Simulation summary

- Cr₃MnSi₄ [R3], -1.6% biaxial strain in the (0001) plane: MACE-MPA-0 (machine-learned potential) volume 12 Å³ per atom
- Heusler TmAu2In [Fm-3m]: r2SCAN+rVV10 volume 20 Å³ per atom [expt.: volume = 20.14 Å³/atom (diffraction)]
- Ru₃Rh₂Al₅ [P4/mmm], -1% biaxial strain in the (100) plane: PBEsol volume 13 Å³ per atom
- Ti₂Fe₄GeC [R3̄m]: PET-OMat-S (machine-learned potential) volume 11 Å³ per atom
- Mg₃SiTe [Pmmm]: MACE-MPA-0 (machine-learned potential) volume 27 Å³ per atom
- PdNi₃Si₄ [Pm], -1% uniaxial strain along [100]: PET-OMat-S (machine-learned potential) volume 13 Å³ per atom
- RuCuAl4 [P21/m], +3% uniaxial strain along [001]: PBEsol volume 16 Å³ per atom
- Au₃InSn₄ [P3̄m1], -1.5% biaxial strain in the (11-20) plane: PET-MAD-S 1.6 (machine-learned potential) volume 24 Å³ per atom
- Ti2Ag [I4/mmm]: PET-OMat-S (machine-learned potential) volume 17 Å³ per atom
- Ba₃O₂Te [I4/mmm]: SevenNet-0 (machine-learned potential) volume 32 Å³ per atom
- ordered MoS₁.₅Se₀.₅ [P3m1], +3.6% uniaxial strain along [1-100]: LDA volume 18 Å³ per atom
- TiNbO₄ [I4̄m2]: PBE volume 13 Å³ per atom